Computed values

Nb<sub>2</sub>S<sub>2</sub>SeTe, nanosheet
functional: HSEsol
theoretical band-gap energy: 0.00 eV

tetragonal AuInSnTe<sub>4</sub> in I-4
functional: LDA
remark: doubtful: it includes the strain energy of another functional's geometry
formation energy per atom: -0.08 eV atom⁻¹

C3H12GaN in R3m, at 2 GPa
functional: LDA
theoretical band-gap energy: 4.95 eV

tetragonal Sr<sub>2</sub>Au<sub>10</sub>AlGa in P-4m2, -3% uniaxial strain along [001]
functional: r²SCAN
mean atomic volume: 19.6 Å^3/atom

orthorhombic ordered Zr<sub>0.75</sub>Ti<sub>0.25</sub>Se<sub>2</sub> in Imm2
functional: PET-OMat-S (machine-learned potential)
formation energy per atom: -1.13 eV atom⁻¹

orthorhombic HgGeS in Pmn2<sub>1</sub>
functional: LDA
theoretical band-gap energy: 0.00 eV

H2 Mn1 in Fm3̄m
functional: GGA-PBEsol
theoretical band-gap energy: 0.00 eV

orthorhombic SrCaSiO<sub>4</sub> in Cmcm
functional: DD-r2SCANH
theoretical band-gap energy: 7.17 eV

orthorhombic Sn<sub>2</sub>Si<sub>4</sub>C<sub>3</sub>Ge<sub>3</sub> in Pmm2, -2% biaxial strain in the (010) plane
functional: MACE-MPA-0 (machine-learned potential)
mean atomic volume: 17.3 Å^3/atom

rhombohedral Mn<sub>3</sub>Ni<sub>5</sub> in R-3m, at 2.5 GPa
functional: GGA-PBEsol
remark: doubtful
largest local spin magnetic moment μ<sub>spin</sub>: 0.147 μ_B

Mn2Ag2AsS6 in C2/m, spins alternating (001) planes
functional: HSE
largest local spin magnetic moment μ<sub>spin</sub>: 3.525 μ_B

tetragonal Ru<sub>2</sub>NiAl<sub>3</sub> in P4/mmm
functional: rSCAN
N(E) within ~0.2 eV of E<sub>F</sub>: 0.531 states/eV per atom

monoclinic SiO<sub>2</sub> in P2<sub>1</sub>/c, -3% biaxial strain in the (001) plane, other dimensions held
functional: PBEsol0
theoretical smallest direct gap: 8.343 eV
observed: unstrained SiO2 (P42/mnm): optical gap 8.75 eV (single crystal, 290 K, optical absorption threshold)

monoclinic ordered Mg<sub>0.25</sub>Zn<sub>0.75</sub>Se in Cm
functional: r²SCAN
hole effective mass m<sub>h</sub>* harmonically averaged over directions: 0.399 m_0

monoclinic Ag<sub>2</sub>HfSe<sub>3</sub> in C2/m, at 1 GPa
functional: GGA-PBEsol
theoretical smallest direct gap: 0.620 eV

monoclinic ordered Si<sub>0.5</sub>Sn<sub>0.5</sub> in Cm, -1.5% biaxial strain in the (001) plane
functional: r²SCAN
cell length a: 11.52 angstrom
b: 4.172 angstrom
unit-cell parameter c: 14.38 angstrom
calculated density: 4.232 g/cm³
average nearest-neighbor distance ⟨d<sub>NN</sub>⟩: 2.483 angstrom
distance from tin to the closest atom in its first coordination shell: 2.503 angstrom